Computed values

In experiments on PtSi (Pnma), the volume is 14.79 Å³/atom (diffraction). platinum silicide [F-43m] was studied in PET-OMat-S (machine-learned potential), where its volume equals 19.9 Å³ per atom.
Within optB88-vdW, HfSnS2Se2 [P3m1] (+1% biaxial strain in the (0001) plane) is found to have a volume of 25.2 Å³ per atom.
Sn4AsF4Cl [Cm] (+3% biaxial strain in the (010) plane) was studied in vdW-DF2, where its calculated smallest direct gap equals 0.769 eV.
Within DFT (LDA), Ti3VSi8 [Pmm2] is found to have a density of states within about 0.4 eV of the Fermi level of 0.383 states/eV per atom.